Calculated properties

When BiMnAsO6 [P312] is calculated with derived from a Pourbaix diagram (r²SCAN+U, with tabulated energies of ions and oxides), the largest driving force per Mn atom to decompose in water at pH 0 from 1.23 to 1.8 V is 0.67 eV.
When Mn3VO6 [R3] is calculated with r²SCAN+U, the density is 4.97 g/cm³.
When magnesium tetrahydroaluminate (MgAl2H8) [P2] is calculated with vdW-DF-cx, the volume is 9 Å³ per atom.
We ran DFT-r2SCAN on Cs6Fe4O9 [C2] and found that its density is 4.89 g/cm³ and its cohesive energy is 4.23 eV/atom.
When TmPdSn [Pnma] is calculated with DFT-PBE, the density is 10.02 g/cm³, the energy above competing phases is 24 meV/atom and the states at Fermi level is 0.43 per eV per atom.
Experimentally, LiFe2F6 (P42nm) has a volume of 11.34 Å³/atom (diffraction). When LiFe2F6 [R3] is calculated with DFT-r2SCAN, the volume is 12 Å³ per atom.
When chalcopyrite zinc tin phosphide is calculated with DD-RSH-CAM with spin-orbit coupling, the calculated excess of the least direct gap over the band gap by DD-RSH-CAM is 0.00 eV.
We ran DFT-r2SCAN on Y2NiOsC4 [Pmm2] and found that its formation energy is -0.3 eV per atom.